Simulation summary

intermetallic Fe2PtPd (space group P4/mmm, No. 123), -2% (100) biaxial strain | optB86b-vdW | V/N: 13.3 Å^3/atom
Cd2OSe (space group R-3m) | GGA-PBEsol | mass density: 7.645 g/cm3 | ⟨dNN⟩: 2.522 Å | lattice parameter a: 3.656 Å | unit-cell parameter c: 18.00 Å | ⟨dNN⟩ (Cd site, 3-fold coordination): 2.445 Å
MnCrP8 (manganese chromium phosphide) (space group C2, No. 5) | GGA-PBEsol | magnetic moment per atom: 0.13 μB per atom
intermetallic Mo4PtNi3 (space group P4/mmm, No. 123) | r²SCAN (remark: doubtful: it includes the strain energy of another functional's geometry) | formation enthalpy: -0.04 eV/atom
SbBN2 (space group P-6m2) | PET-OMat-S (machine-learned potential) (remark: doubtful: it includes the strain energy of another functional's geometry) | formation enthalpy: 1.50 eV/atom
SnGeO4 (space group Cmmm, No. 65) | HSEsol | computed band gap Eg: 2.74 eV
MgZnW2O8 (magnesium zinc tungsten oxide) (space group P2, No. 3) | B3LYP | computed band gap Eg: 4.68 eV
intermetallic PtFe3 (space group P4/mmm, No. 123) | GGA-PBEsol | magnetic moment per atom: 2.15 μB per atom; vs experiment: Fe0.75Pt0.25 (Pm-3m): saturation moment per atom = 2.15 μB
gamma-GeTe | rev-vdW-DF2 | incompressibility: 29 GPa; vs experiment: GeTe (R3m): bulk modulus = 35 GPa (synchrotron powder XRD in a diamond anvil cell)
W3N8 (tungsten nitride) (space group Cmmm, No. 65), -1% (100) biaxial strain | rev-vdW-DF2 | density of states within about 0.4 eV of the Fermi energy: 0.730 states/eV per atom
CuBiSeO (space group P4/nmm, No. 129), -0.8% axial strain in the [100] direction | GGA-PBE | computed band gap Eg: 0.30 eV; vs experiment: unstrained CuBiSeO (tetragonal ZrSiCuAs-type, P4/nmm): band gap = 0.84 eV (powder, UV-Vis-NIR diffuse reflectance)
Sc2InN3 (scandium indium nitride) (space group P-3m1, No. 164) | GLLB-SC | electron effective mass: 0.48 m_e